Calculated properties

With r²SCAN, we obtain for the (10-10) N<sub>6</sub>NbTa<sub>5</sub> surface (P-62m, hexagonal) (9.0 Å film) an E<sub>vac</sub> − E<sub>F</sub> of 4.64 eV.
With r²SCAN, we obtain for the (110) Si<sub>4</sub>TaTi surface (C2/m, monoclinic) (10.2 Å film) an E<sub>vac</sub> − E<sub>F</sub> of 3.57 eV.
Calculations on the (100) CNTi<sub>4</sub> surface (I-4m2, tetragonal) (8.3 Å film) with GGA-PBEsol yield an E<sub>vac</sub> − E<sub>F</sub> of 3.55 eV.
With LAK, we obtain for the (0001) t-Te surface (8.0 Å film) an E<sub>vac</sub> − E<sub>F</sub> of 4.88 eV. Measurements on Te (P3121) find a work function of 4.95 eV.
Calculations on the (11-20) C<sub>4</sub>Hf<sub>3</sub>Ti surface (R-3m, rhombohedral) (8.0 Å film) with GGA-PBE yield an E<sub>vac</sub> − E<sub>F</sub> of 3.71 eV.
With GGA-PBE, we obtain for the (11-20) Fe<sub>2</sub>N<sub>3</sub>V surface (P3m1, trigonal) (6.0 Å film) (remark: doubtful) an E<sub>vac</sub> − E<sub>F</sub> of 4.61 eV.
With GGA-PBE, we obtain for the (0001) surface of Pd3Zn (P63/mmc) (4.5 Å film) an E<sub>vac</sub> − E<sub>F</sub> of 4.92 eV.
Calculations on the (001) surface of NiH (Fm-3m) (7.4 Å film) with GGA-PBE yield an E<sub>vac</sub> − E<sub>F</sub> of 4.84 eV.
Calculations on the (100) rutile-type O<sub>2</sub>Ru surface (4.5 Å film) with GGA-PBEsol yield an E<sub>vac</sub> − E<sub>F</sub> of 5.42 eV. When O2Ru (P42/mnm) is measured, the work function is 5.1 eV.
With GGA-PBEsol, we obtain for the (11-20) surface of Ge4Si3C (R3m) (9.4 Å film) an E<sub>vac</sub> − E<sub>F</sub> of 4.66 eV.
Calculations on the (110) surface of fcc Ca (Fm-3m) (5.8 Å film) with GGA-PBE yield an E<sub>vac</sub> − E<sub>F</sub> of 2.78 eV. When Ca (Fm-3m) is measured, the work function is 2.87 eV (photoelectric).
With GGA-PBEsol, we obtain for the (110) surface of TiMoN (I41md) (7.4 Å film) an E<sub>vac</sub> − E<sub>F</sub> of 3.56 eV.
With GGA-PBE, we obtain for the (110) cubic PdSe<sub>2</sub> surface (8.8 Å film) an E<sub>vac</sub> − E<sub>F</sub> of 4.89 eV. Measurements on PdSe2 (puckered pentagonal layered, Pbca) find a work function of 4.88 eV (film, 20 layers, Kelvin probe force microscopy).
Calculations on the (11-20) CIn<sub>2</sub>N surface (R-3m, rhombohedral) (5.0 Å film) with GGA-PBE yield an E<sub>vac</sub> − E<sub>F</sub> of 4.39 eV.
With GGA-PBE, we obtain for the (110) surface of TaTiRu2 (P4/mmm) (6.6 Å film) an E<sub>vac</sub> − E<sub>F</sub> of 4.57 eV.
With r²SCAN, we obtain for the (11-20) C<sub>2</sub>SiTa surface (R3m, rhombohedral) (4.8 Å film) an E<sub>vac</sub> − E<sub>F</sub> of 4.46 eV.
With GGA-PBEsol, we obtain for the (010) orthorhombic CuSe<sub>2</sub> surface (9.2 Å film) an E<sub>vac</sub> − E<sub>F</sub> of 5.11 eV.
Calculations on a two-dimensional crystal of S<sub>2</sub>Se<sub>4</sub>SnTaZr with DFT-LDA yield an E<sub>vac</sub> − E<sub>F</sub> of 5.72 eV.
Calculations on a neutral Ti-on-Cl antisite in a sheet of TiAsCl (36-atom cell) with GGA-PBEsol (remark: doubtful) yield an E<sub>vac</sub> − E<sub>F</sub> of 4.07 eV.
With GGA-PBE, we obtain for the (11-20) surface of RhGe (P63mc) (3.7 Å film) an E<sub>vac</sub> − E<sub>F</sub> of 4.77 eV.
Calculations on the (111) surface of PdMg3 (Pm-3m) (7.2 Å film) with GGA-PBEsol yield an E<sub>vac</sub> − E<sub>F</sub> of 4.02 eV.
Calculations on a Ga-on-Si substitution in a sheet of S<sub>2</sub>Si (1 in 8) with PBE+D3 yield an E<sub>vac</sub> − E<sub>F</sub> of 6.54 eV.
With PBE+D3(BJ), we obtain for the (001) surface of Cu2Sb (P4/nmm) (6.2 Å film) an E<sub>vac</sub> − E<sub>F</sub> of 4.74 eV.
Calculations on the (10-10) surface of Ti2CN (R-3m) (4.3 Å film) with PW91 yield an E<sub>vac</sub> − E<sub>F</sub> of 3.65 eV.